First-principles data

When platinum is calculated with PET-OMat-S (machine-learned potential), the average volume per atom is 15.6 Å3/atom. Experiment gives it a volume of 15.09 Å³/atom (diffraction).
We ran BEEF-vdW on Ba2SnBi2 in P4/mbm, no. 127 and found that its density of states N(E) averaged over approximately EF ± 0.4 eV is 0.491 states/eV per atom.